| Formula | Symmetry | System | Method | Result | expt. |
|---|---|---|---|---|---|
| lead zirconium niobium oxide (Pb3ZrNb2O9) | P4mm | uniaxial strain ε = +1.6% along [001] | GGA-PBEsol | density of states within about 0.4 eV of the Fermi level 0.292 states/eV per atom; energy relative to the unstrained cell 2.215 meV/atom; uniaxial stress, positive in tension 3.182 GPa | - |
| NbPCl | P-6m2 | at 3 GPa | GGA-PBE | density of states within about 0.4 eV of the Fermi level 0.611 states/eV per atom | - |
| MoAsI | Pnma | - | PBE+D3(BJ) | density of states within about 0.4 eV of the Fermi level 0.588 states/eV per atom | - |
| manganese ditelluride | Pa-3 | lattice fixed to that of RuTe2 | GGA-PBEsol | density of states within about 0.4 eV of the Fermi level 0.912 states/eV per atom; spin polarisation near the Fermi level -36.14 %; largest spin moment on one atom 2.855 μB | unstrained MnTe2 (Pa-3): ordered moment = 4.28 μB (for Mn, at 4 K) |